{"compound": "Mo5Ge3", "space_group": "#193", "method": "BLYP", "cell length a [Å]": 7.563, "c-axis lattice parameter [Å]": 5.236}
{"compound": "LiI", "space_group": "Fm-3m", "lab value": "band gap = 6.1 eV (NaCl structure)", "method": "r²SCANh", "calculated lowest direct bandgap [eV]": 5.67}
{"compound": "bismuthinite (bismuth(III) sulfide)", "space_group": "#62", "lab value": "volume = 25.11 Å³/atom (diffraction)", "method": "r²SCAN+rVV10", "volume [A^3/atom]": 25.1}
{"compound": "magnesite (MgCO3)", "space_group": "R-3c", "lab value": "volume = 9.31 Å³/atom (diffraction)", "method": "vdW-DF3-opt2", "volume [A^3/atom]": 9.3}
{"compound": "cubic CsPbCl3", "space_group": "Pm-3m", "lab value": "volume = 35.22 Å³/atom (diffraction)", "method": "SCAN", "volume [A^3/atom]": 36.0}
{"compound": "hexagonal rhenium diboride", "space_group": "#194", "lab value": "bulk modulus = 334 GPa", "method": "HSEsol", "compression modulus [GPa]": 380}
{"compound": "Sr2Bi2O5", "space_group": "#62", "method": "HSE06", "calculated lowest direct bandgap [eV]": 3.34}
{"compound": "KH3Se2O6 (potassium trihydrogen selenite)", "space_group": "#60", "method": "PBEsol", "lattice constant b [Å]": 6.261}